DFT results

DFT (PBEsol) gives IrNiGeSi (Pmc2₁, orthorhombic) (-0.5% [010] uniaxial strain) a density of states within about 0.2 eV of the Fermi level of 0.342 states/eV per atom, an energy relative to the unstrained cell of 0.118 meV/atom and a uniaxial stress, positive in tension of -0.696 GPa.

DFT (PBE) predicts that ordered Ti₀.₈Zr₀.₂Se₂ (P3̄m1, trigonal) (remark: doubtful: it includes the strain energy of another functional's geometry) has an energy of formation of -1.1 eV per atom.

DFT (PBE) gives rock-salt CaS (Fm-3m) (+1% uniaxial strain along [001]) a volume of 24 Å³ per atom. As measured, unstrained CaS (Fm-3m) has a volume of 23.03 Å³/atom (diffraction).

DFT (r2SCAN) predicts that La2LuAl3O9 (Cmmm) has a lattice constant a of 5.298 Å, a lattice constant b of 15.87 Å, a lattice constant c of 3.741 Å, a density of 7.156 g/cm³, a mean distance to the nearest neighbour of 2.015 Å and a shortest distance from Al to its first shell of neighbours of 1.860 Å.

HSE06@PBE predicts that MgZnSiO4 (C2/m) (-2% uniaxial strain along [010]) has a calculated band gap of 5.4 eV.

TPSS predicts that CuAsF₄ (R3̄m, rhombohedral) has an energy of formation of -1.4 eV per atom.

DFT (PBEsol) gives tetragonal BaNi2As2 (I4/mmm) (at 4 GPa) a change in volume of -4.860 %.

DFT (PBEsol) gives ZrTi₂N₃ (P2/m, monoclinic) a lattice constant a of 5.316 Å, a lattice constant b of 3.070 Å, a lattice constant c of 7.514 Å, a density of 6.201 g/cm³, a mean distance to the nearest neighbour of 2.142 Å and a β of the conventional cell of 90.13 °.

PET-OMAD-S (machine-learned potential) gives TaSiC₂ (P3m1, trigonal) (+1% (0001) biaxial strain) a volume of 12 Å³ per atom.

rev-vdW-DF2 predicts that 2H-lead(II) iodide (+1.5% (0001) biaxial strain) has a lowest optical phonon at the zone centre (negative if imaginary) of 56.66 cm⁻¹.

DFT (PBE) gives TaWN2 (P3m1) a density of 12.96 g/cm³, a mean distance to the nearest neighbour of 1.980 Å, a lattice constant a of 3.053 Å, a lattice constant c of 12.46 Å and a mean distance from the W site to its 4 nearest neighbours of 2.062 Å.

DFT (PBEsol) gives Ti₃HfCN₃ (R3m, rhombohedral) (+1.5% (0001) biaxial strain) a volume of 10 Å³ per atom.